Compound, Symmetry, Case, Functional, Remark, Result, experiment
A15 V₃Pb, Pm3̄n, -, MS2, -, DOS near EF (about ±0.2 eV) 1.232 states/eV per atom, -
monoclinic ordered Cd₀.₂₅Zn₀.₇₅S₀.₇₅Te₀.₁₂₅Se₀.₁₂₅, Pm, "+3% biaxial strain in the (100) plane, other dimensions held", DFT (PBEsol), doubtful, ΔE vs. the undeformed cell 17.10 meV per atom, -
trigonal Al₃NPAs, P3m1, -, PET-OMat-S (machine-learned potential), -, G_VRH 37.43 GPa; VRH-averaged elastic modulus E 98.37 GPa; elastic constant C11 126.7 GPa; elastic constant C12 62.09 GPa; elastic constant C13 57.56 GPa; elastic constant C33 198.0 GPa, -
trigonal Hg₃S₂Te, P3m1, -, DFT (PBE), without LO-TO splitting, highest optical phonon frequency at Γ 250 cm-1, -
rhombohedral ordered MgSn₀.₅Ge₀.₅O₃, R3, +0.75% shear strain between [0001] and [11-20], rigid-ion Morse (force field), -, ΔE vs. the undeformed cell 0.108 meV per atom; shear stress component 0.432 GPa, -
monoclinic ordered CoNiGe₀.₅Si₁.₅, Pm, +1.6% biaxial strain in the (001) plane, DFT (PBE), -, average volume per atom 12.6 Å³ per atom, -
tetragonal TiNb₂MoCo₈ intermetallic, P4̄m2, "+2% biaxial strain in the (100) plane, other dimensions held", DFT (r2SCAN), doubtful, DOS near EF (about ±0.4 eV) 1.102 states/eV per atom; electron spin polarization in an energy window around EF -22.12 %; largest on-site spin moment 1.861 μ_B, -
tetragonal strontium hafnium ruthenium oxide (Sr₂HfRuO₆), I4/m, -, MACE-MPA-0 (machine-learned potential), without LO-TO splitting, highest optical phonon frequency at Γ 730 cm-1, -
hexagonal cobalt selenide (CoSe), P6₃/mmc, -, DFT (PBEsol), -, average volume per atom 13.9 Å³ per atom, volume 15.12 Å³/atom (diffraction)
orthorhombic AuAl intermetallic, Cmmm, -, DFT (LDA), -, E_f -0.33 eV per atom, AuAl (β): formation enthalpy -77.4 kJ/mol
rhombohedral AlB₄As₅, R3m, -, PET-MAD-S 1.6 (machine-learned potential), -, E_f -0.06 eV per atom, -
WMo2VTe8, Pmm2, -, DFT (LDA), -, average volume per atom 23.3 Å³ per atom, -
bcc Sn, Im3̄m, -, WC, -, DOS near EF (about ±0.2 eV) 0.573 states/eV per atom; average Fermi velocity 14.93 10⁵ m/s; energy per atom referenced to the P63/mmc structure -16.10 meV per atom, -
K2NiF6, Fm-3m, -, DFT (PBE), doubtful, hole effective mass (harmonic mean over directions) 8.143 mₑ, -
tetragonal ordered Ge₀.₅Si₂.₅N₄, I4̄, +3% biaxial strain in the (110) plane, GFN1-xTB (tight binding), doubtful, hole effective mass (harmonic mean over directions) 2.251 mₑ, -
orthorhombic CaNiBO₄, Ccc2, -, PBE+U, -, net magnetic moment μ 0.00 μB/atom, -
cubic NaZn₂ intermetallic, Fd3̄m, at 2.5 GPa, DFT (PBE), -, average volume per atom 18.2 Å³ per atom, -
Ba2ZrTiSe6, Pmm2, at 6 GPa, AM05, -, average volume per atom 24.8 Å³ per atom, -
tetragonal scandium aluminum gallium nitride (Sc₄AlGaN₆), P4/nmm, +0.75% biaxial strain in the (100) plane, DFT (PBEsol), -, ΔE vs. the undeformed cell 1.703 meV per atom; average in-plane stress (σxx + σyy)/2 (tensile > 0) 3.623 GPa, -
Rh2Al5, P63/mmc, -, DFT (PBEsol), -, DOS near EF (about ±0.4 eV) 0.173 states/eV per atom, -
hexagonal nickel molybdenum silicide (Ni₆MoSi₆), P6/mmm, +2.4% biaxial strain in the (0001) plane, MACE-MPA-0 (machine-learned potential), -, average volume per atom 12.2 Å³ per atom, -
rhombohedral lead cadmium sulfide (Pb₃CdS₄), R3̄m, -, PET-MAD-S 1.6 (machine-learned potential), -, elastic constant C44 32.02 GPa, -
orthorhombic ordered SrZrSe₁.₅Te₁.₅, Amm2, -, DFT (PBEsol), -, E_f -1.27 eV per atom, -
tetragonal niobium hydride (NbH), I4/mmm, -0.75% biaxial strain in the (001) plane, DFT (r2SCAN), -, length of lattice vector a 3.184 Å; c-axis lattice parameter 3.942 Å; density 7.808 g/cm^3; average nearest-neighbour interatomic distance 1.971 Å; shortest bond length from H to its first coordination sphere 1.971 Å; distance from H to its farthest first-shell neighbor 1.971 Å, unstrained NbH (phase not stated): density 7.6 g/cm³